K2ClF in P4/mmm, no. 123
functional: HSE06@PBE
theoretical E_gap: 6.97 eV

LaPt5 in P6/mmm
functional: PET-MAD-S 1.6 (machine-learned potential)
mean atomic volume: 18.7 Å^3/atom
experiment: volume 18.42 Å³/atom (diffraction)

sellaite (magnesium fluoride), -1% uniaxial strain along [001]
functional: LAK
average electron effective mass: 0.52 m₀

alpha-silver gallium oxide
functional: PET-OMAD-S (machine-learned potential)
mean atomic volume: 11.9 Å^3/atom
experiment: AgGaO2 (Pna21): volume 13.59 Å³/atom (293 K, diffraction)

β-brass (ZnCu) in Pm-3m, no. 221
functional: r²SCAN
mean atomic volume: 12.4 Å^3/atom
experiment: volume 12.77 Å³/atom (diffraction)

SrZn2P2 in P-3m1, no. 164
functional: rVV10
mean atomic volume: 21.0 Å^3/atom

rhombohedral Sb in R-3m, +2% biaxial strain in the (0001) plane
functional: vdW-DF-cx
E(ε) − E(0): 6.316 meV/atom
half-trace of the in-plane stress tensor (compression negative): 1.851 GPa

ordered Mg0.5Zn0.5Se in R3m, no. 160
functional: GGA-PBE
heat of formation: -0.96 eV/atom

Ag3Pt in Pm-3m
functional: PET-OMAD-S (machine-learned potential)
mean atomic volume: 16.1 Å^3/atom

B2 AlPt in Pm-3m, no. 221
functional: GGA-PBE
heat of formation: -0.94 eV/atom
experiment: AlPt (P213): formation enthalpy -199.9 kJ/mol, or -1.036 eV/atom (quoted from the de Boer and Pretorius compilations)

ordered PtTe0.5S0.5 in Fmmm, no. 69
functional: PET-OMAD-S (machine-learned potential)
modulus of rigidity (Hill average): 19.17 GPa
E_VRH: 53.96 GPa
highest Γ-point phonon frequency of the simulation cell: 337.7 cm⁻¹
Poisson's ratio from the Hill-averaged bulk and shear moduli: 0.408
v_L (polycrystal): 3.453 km s⁻¹
v_t (polycrystal): 1.363 km s⁻¹

lutetium (Lu) in P63/mmc, no. 194, at 4 GPa
functional: GGA-PBEsol
resistivity ρ at 300 K: 36.8 μΩ cm
experiment: Lu (hexagonal, P63/mmc) at ambient pressure: resistivity 58.2 μΩ cm (290 to 300 K)